Calculated properties

BaCa(NO3)4 [I-4] by r2SCAN meta-GGA -> formation energy -1.14 eV/atom
ZrPd3 [Pm-3m] by r2SCAN meta-GGA -> formation energy -0.82 eV/atom; vs expt.: ZrPd3 (P63/mmc): formation enthalpy = -338 kJ/mol
NbOBr2 [C2] by r2SCAN+rVV10 -> formation energy -1.78 eV/atom
Hg5In5As6Se4 [C2] by DFT (PBE) -> formation energy -0.18 eV/atom